compound; space group; functional; V/N [A^3/atom]; measured
monoclinic HfClF3; P2_1/m, monoclinic; rev-vdW-DF2; 17.2; -
cubic SrBe3P3; Pm-3n, cubic; GGA-PBEsol; 16.1; -
monoclinic ordered BaCd0.5Zn0.5O2; Cm, monoclinic; r²SCAN; 16.6; -
trigonal BaCd2P2; P-3m1, trigonal; r2SCAN+rVV10; 25.3; -
In2TaSe2; R3m; r2SCAN+rVV10; 23.9; -
NbOs; P4/mmm; GGA-PBEsol; 15.8; -
fluorite CdF2; Fm-3m; r2SCAN+rVV10; 12.9; volume 13.03 Å³/atom (diffraction)
Sc4NCl6; Pbam; r2SCAN+rVV10; 21.7; -
Li2NiH5; P4/mmm; GGA-PBEsol; 7.8; -
LiZrGe; P-62m; r²SCAN; 17.3; -
orthorhombic NbPt2; Immm, orthorhombic; r²SCAN; 15.8; volume 15.60 Å³/atom (diffraction)
orthorhombic Mg2ZnReN4; Pmn2_1, orthorhombic; r²SCAN; 12.6; -
orthorhombic YBF; Cmcm, orthorhombic; r2SCAN+rVV10; 13.1; -
orthorhombic ordered Ba0.5Sr0.5ZrO3; Pmc2_1, orthorhombic; r²SCAN; 14.4; -
Sc2InH2; I4/mmm; r²SCAN; 14.1; -
orthorhombic LiZn3; Cmcm, orthorhombic; r²SCAN; 13.9; -
tetragonal SrCu2(BO3)2; I-42m, tetragonal; r²SCAN; 12.3; volume 12.21 Å³/atom (100 K, diffraction)
cubic Ti3Fe4Zn; Im-3m, cubic; r²SCAN; 13.4; -
C14 CrBe2; -; r²SCAN; 9.5; -
orthorhombic TlFeSe2; Fdd2, orthorhombic; r2SCAN+rVV10; 27.5; TlFeSe2 (C2/m): volume 25.75 Å³/atom (diffraction)
Fr2YAcS4; R-3m; r²SCAN; 33.1; -
CaMg2SbN; P4/mmm; r²SCAN; 18.6; -
BeAlB2; Cmcm; LDA; 8.0; -
tetragonal ThCoP; I4_1md, tetragonal; r²SCAN; 18.0; -
SrAu3Ge; P4/nmm; r²SCAN; 22.1; volume 21.52 Å³/atom (110 K, diffraction)
orthorhombic KMgHF2; Pmma, orthorhombic; r2SCAN+rVV10; 12.5; -
rhombohedral AgLuS2; R3m, rhombohedral; r2SCAN+rVV10; 22.2; -
orthorhombic ScFeP; Pnma, orthorhombic; r²SCAN; 14.4; -
triclinic Mg(ClO2)2; P-1, triclinic; r²SCAN; 14.0; -
Al2CTe; I-42d; r2SCAN+rVV10; 18.5; -
trigonal YTh2O; P-3m1, trigonal; r²SCAN; 26.5; -
rhombohedral KNi2Te3; R-3m, rhombohedral; r2SCAN+rVV10; 26.7; -